GaAlNAs [Pmn2_1]; DFT (r2SCAN); lowest optical phonon at the zone centre (negative if imaginary) 74.10 cm⁻¹
h-magnesium monoxide [P6_3/mmc], (11-20) in-plane biaxial strain of +1.5%; MACE-MPA-0 (machine-learned potential); volume 11.4 Å³/atom [measured: unstrained MgO (Fm-3m): volume = 9.33 Å³/atom (diffraction)]
V2Cr3 [I4/mmm], (110) in-plane biaxial strain of +1%; DFT (r2SCAN); strain normal to the (110) plane -1.064 %
Sn2PtWS3Se5 [Pm]; rVV10; density of states within about 0.4 eV of the Fermi level 0.332 states/eV per atom; shear modulus (Hill average) 16.99 GPa; Young's modulus (Hill average) 43.36 GPa; highest zone-centre vibration of the computed cell 445.0 cm⁻¹; Poisson's ratio (Hill average) 0.276
B2AsP [P-4m2]; DFT-LDA (remark: doubtful: it includes the strain energy of another functional's geometry); energy of mixing from BP and BAs in the F-43m structure 15.13 meV/atom
Cu2HgSnSe3Te [Cm], (010) plane strained biaxially by -1.5%, remaining dimensions unchanged; PET-OMAD-S (machine-learned potential); lowest optical phonon at the zone centre (negative if imaginary) 27.84 cm⁻¹
Pt4AuCu [P4/mmm]; r2SCAN+rVV10; density of states within about 0.2 eV of the Fermi level 1.145 states/eV per atom
Ga3B4Sb7 [R3m]; DFT (PBEsol); formation energy 0.32 eV/atom
Ta8MnMo [P-1], at p = 5 GPa; DFT (r2SCAN); lattice constant a 5.374 Å; lattice constant b 5.380 Å; lattice constant c 6.309 Å; density 15.93 g/cm³; mean distance to the nearest neighbour 2.698 Å; shortest distance from Mn to its first shell of neighbours 2.695 Å
InGa3P2Bi2 [Amm2]; hybrid DFT (HSE06) (remark: without LO-TO splitting); highest zone-center phonon 317 cm-1
CsLiSnBr4Cl2 [C2]; DFT (PBEsol); volume 34.8 Å³/atom
SrSnF6 [R-3]; DFT (PBEsol); static dielectric constant 4.7
Hf5ZrGa2N2 [Amm2], on the lattice of ZrV5Ga2N2; DFT (r2SCAN); mean distance to the nearest neighbour 2.173 Å; mean distance from the Hf site to its 2 nearest neighbours 2.079 Å
KTaF6 [P42/mcm]; DFT (PBEsol); calculated smallest direct gap 6.526 eV
B2NP [R3m]; GFN1-xTB (tight binding); transverse speed of sound in a polycrystal 7.444 km/s; elastic Debye temperature 1176 K
Cr3MnIn2 [P4mm]; DFT (r2SCAN) (remark: doubtful; without LO-TO splitting); highest zone-center phonon 209 cm-1